First-principles data

Heusler MnCo2Sn, substitutional arsenic impurity at the cobalt site, 1 in every 16 substituted
functional: PBEsol+DMFT
max. long-lived d moment (PM state): 3.597 Bohr magnetons
largest instantaneous d-shell magnetic moment: 3.739 Bohr magnetons

V2Al3 (P4/m)
functional: PBEsol
lowest zone-center optical phonon frequency (negative if imaginary): 162.2 cm⁻¹

TaNb5As2P4 (Cm), neutral antisite tantalum on the niobium sublattice (site 4 of 5), 36-atom supercell
functional: r2SCAN
average outward relaxation of the first-neighbor shell around the defect: -0.004 Å
max. displacement of host atoms: 0.006 Å

Ca3PdIn3Sn2(10-10) surface (P-62m), 19.6 Å thick film
functional: HSE06
remark: doubtful
mean density of states in a window of roughly ±0.2 eV centred on EF: 0.369 states/eV per atom

Ge3Si3C4 (Imm2), substitutional phosphorus impurity at the germanium site (site 1 of 3), 1 in every 15 substituted
functional: r2SCAN+rVV10+SOC
mean density of states in a window of roughly ±0.4 eV centred on EF: 0.153 states/eV per atom

TiNi2(10-10) surface (P63/mmc), 4.1 Å thick film
functional: MEAM (force field)
E_surf: 2.73 J/m²

AgCu9 (C2/m), (010) surface, 7.2 Å film
functional: HISS
computed energy gap: 0.00 eV

Li3TaO4(010) surface (C2/m), 7.6 Å thick film
functional: r2SCAN+D3(BJ)-ATM
computed lowest direct band-gap energy E_dir: 2.290 eV
lab value: bulk Li3TaO4 (alloy, Fm-3m): smallest direct gap = 4.95 eV (diffuse reflectance)

ZrTi6Ge4(0001) surface (R-3m), 21.1 Å thick film
functional: vdW-DF2
mean density of states in a window of roughly ±0.2 eV centred on EF: 1.122 states/eV per atom

Nb4VIr5 (P4/mmm)
functional: r2SCAN
mean density of states in a window of roughly ±0.2 eV centred on EF: 0.859 states/eV per atom

Pd5AgZn4(101) surface (P4/mmm), 11.4 Å thick film
functional: r2SCAN+rVV10
mean density of states in a window of roughly ±0.2 eV centred on EF: 0.287 states/eV per atom

Pb2AlBiO6 (Fm-3m)
functional: SG4
highest Gamma-point phonon wavenumber of the calculated cell: 721.5 cm⁻¹